Cu4 Rh1 Ti1 (No. 216) / PBEsol / polycrystalline longitudinal sound velocity 5.581 km/s / polycrystalline transverse sound velocity 2.780 km/s / elastic Debye temperature θ_D 402.1 K
Cr1 Fe1 In1 Y2 (No. 51), 2 + 2 superlattice / r2SCAN / density 6.275 g/cm³ / average distance from each atom to its closest neighbor 2.596 Å / lattice parameter a 13.73 Å / lattice constant b 4.427 Å / lattice constant c 6.972 Å / average distance between Fe and its 2 nearest neighbours 2.130 Å
Ir1 O3 Sr1 (No. 63) / r2SCAN / calculated bandgap energy 0.00 eV [experiment: Ir1 O3 Sr1 (Pnma): band gap 0 eV (a metal, no gap)]
Ca1 Rh1 Si1 (No. 129) / PET-OMat-S (machine-learned potential) / B_0 61 GPa